formula  symmetry  case  functional  remark  result  experimental value
WTa₂HfO₁₀  P4mm  -  DFT-HSE06  -  lowest optical-branch frequency at the BZ center (negative for an imaginary mode) 53.03 cm^-1  -
Al₂In₃N₂P₃  R3m  -  DFT-HSE06  -  calculated energy gap 0.00 eV  -
ordered In₀.₂Ga₀.₄Al₀.₄Sb  I4̄m2  -  PBEsol0  -  lowest optical-branch frequency at the BZ center (negative for an imaginary mode) 43.10 cm^-1  -
barium disulfide (BaS₂)  Immm  biaxially strained by +3.6% in the (010) plane, cell otherwise fixed  GAM  -  lowest optical-branch frequency at the BZ center (negative for an imaginary mode) 78.96 cm^-1  -
ordered In₀.₅Al₀.₅As₀.₇₅Sb₀.₂₅  R3m  under uniaxial strain of +1% in the [11̄00] direction  DFT-PBEsol  -  calculated energy gap 0.00 eV  -
Zr₂MgC  R3m  -  MACE-MPA-0 (machine-learned potential)  -  stiffness matrix element C44 23.34 GPa; νH 0.310  -
barium nickel trioxide (BaNiO₃)  Pm3̄m  -  DFT-r2SCAN  -  lattice parameter a 3.915 Å; calculated density 6.754 g/cm³; average nearest-neighbour interatomic distance 2.120 Å; mean separation ⟨d⟩ between barium and its 12 closest neighbors 2.768 Å  -
AlCa₂Si  Amm2  -  HISS  -  N(E) within ~0.2 eV of EF 0.217 states/eV per atom; average vF 5.957 10⁵ m/s  -
Hg3SSe2  P3m1  -  DFT-r2SCAN  -  lowest optical-branch frequency at the BZ center (negative for an imaginary mode) 15.59 cm^-1  -
Ra₄S₃O  C2/m  -  DFT-r2SCAN  -  lowest optical-branch frequency at the BZ center (negative for an imaginary mode) -34.17 cm^-1; orientationally averaged electronic relative permittivity εr,∞ 4.515; directionally averaged long-wavelength refractive index 2.125  -
C2HgN2S2  C2/m  at 2 GPa  DFT (LDA)  without LO-TO splitting  highest-frequency Γ mode without LO–TO splitting 2102 cm^-1  C2HgN2S2 (C2/m) at ambient pressure: highest zone-centre phonon = 2112 cm⁻¹ (Raman spectroscopy)
PbCsSb  P3m1  -  PET-MAD-S 1.6 (machine-learned potential)  -  max. Γ phonon freq. (computed cell) 134.8 cm^-1  -
2H beta-gallium monoselenide  -  initialized in the P63/mmc phase  r²SCAN+D3(BJ)  -  formation energy -0.68 eV/atom  GaSe (P-6m2): formation enthalpy = -159 kJ/mol (298 K)
HgAg₂SiS₂Se₂  Fmm2  -  PET-OMat-S (machine-learned potential)  -  V/N 24.9 Å³ per atom  -
PdZr  P4/nmm  -  PET-OMat-S (machine-learned potential)  -  formation energy -0.59 eV/atom  PdZr (Cm): formation enthalpy = -122.6 kJ/mol (high-temperature mixing calorimetry at 1400 K)
AgAu2O2  C2/m  -  SevenNet-l3i5 (machine-learned potential)  -  V/N 17.7 Å³ per atom  -
ordered Mg₀.₅Cd₀.₅S₀.₅Se₀.₅  P6₃mc  -  DFT-r2SCAN  -  hole effective mass (harmonic mean over directions) 0.432 m_e  -
Mo₄TiNb₃  P4/mmm  -  DFT-PBEsol  without LO-TO splitting  highest-frequency Γ mode without LO–TO splitting 282 cm^-1  -
ordered CsAcSe₀.₅S₁.₅  Pm  -  r²SCAN+D4  -  calculated energy gap 2.90 eV  -
Zn₂AgCuRb₂Se₄  C2/m  under uniaxial strain of -0.8% in the [100] direction  DFT-r2SCAN  -  strain energy 0.160 meV/atom; uniaxial stress (tension positive) -0.237 GPa  -
ordered MgS₀.₂Se₀.₈  I4/mmm  -  BLYP  -  V/N 21.4 Å³ per atom  -
ordered Ti₂Mo₀.₅W₀.₅C₂  Pm  biaxial ε∥ = +0.75%, (001) plane  DFT-r2SCAN  -  V/N 11.7 Å³ per atom  -
GaCd₂AgTe₄  I4̄2m  biaxial ε∥ = +0.5%, (001) plane  DFT-HSE06  -  lowest optical-branch frequency at the BZ center (negative for an imaginary mode) 35.38 cm^-1  -
NiRh₂MgC  P4/mmm  -  DFT (LDA)  without LO-TO splitting  highest-frequency Γ mode without LO–TO splitting 600 cm^-1  -